ZnO2 (space group Pa-3)
functional: WC
remark: doubtful: it includes the strain energy of another functional's geometry
enthalpy of formation: -0.79 eV atom⁻¹
observed: formation enthalpy = -300 kJ/mol

rock-salt burnt lime, -3% biaxial strain in the (111) plane
functional: rigid-ion Morse (force field)
V/N: 13.2 A^3/atom
observed: unstrained CaO (Fm-3m): volume = 13.95 Å³/atom (298 K, diffraction)

LaYGe2 (space group Amm2)
functional: LDA
enthalpy of formation: -0.87 eV atom⁻¹

YScAuAg (space group P4mm)
functional: PBEsol
D(E) averaged from about 0.2 eV below to about 0.2 eV above EF: 0.741 states/eV per atom
average electron speed at the Fermi level: 4.284 10⁵ m/s
modulus of rigidity (Hill average): 36.12 GPa
VRH-averaged elastic modulus E: 95.98 GPa
C11: 132.0 GPa
C12: 68.31 GPa